HSE06 gives Be$_2$Si$_2$P$_3$Sb [C2, No. 5] a calculated band gap of 1.4 eV.
GW (G₀W₀@HSE06) gives Sc2WN4 [Fddd] a calculated band gap of 1.9 eV.
HISS predicts that Nb3W2Al [P4/mmm] has a calculated band gap of 0.0 eV.
HSE06 gives ZrNi$_2$Si$_2$ [I4/mmm, No. 139] (ε$_{biax}$ = -1.5% in the (110) plane) a calculated band gap of 0.0 eV.
HSE06 predicts that Co$_4$Sb$_4$TeSe$_3$ [R3, No. 146] has a calculated band gap of 1.1 eV.
optPBE-vdW gives CaPb$_2$SnTe$_4$ [P2/m, No. 10] a calculated band gap of 0.7 eV.
optB88-vdW predicts that ZrPtGa [P63/mmc] has a calculated band gap of 0.0 eV.
GGA-PBEsol gives Mg$_2$Sn$_2$Se$_3$Te [Cm, No. 8] a calculated band gap of 0.3 eV.
DD-RSH-CAM gives half-Heusler TiIrSb (under uniaxial strain of -1.2% in the [110] direction) a calculated band gap of 1.5 eV. When unstrained TiIrSb (F-43m) is measured, the optical gap is 2.4 eV (diffuse reflectance).
HSE06 predicts that Fr3CsPt2H4 [Amm2] (+1.5% biaxial strain in the (100) plane) has a calculated band gap of 2.0 eV.
HISS gives Ga$_8$As$_5$Sb$_3$ [R3m, No. 160] a calculated band gap of 0.5 eV.
HSE06 predicts that HfAlC2 [P4/mmm] (+1.2% uniaxial strain along [001]) has a calculated band gap of 0.0 eV.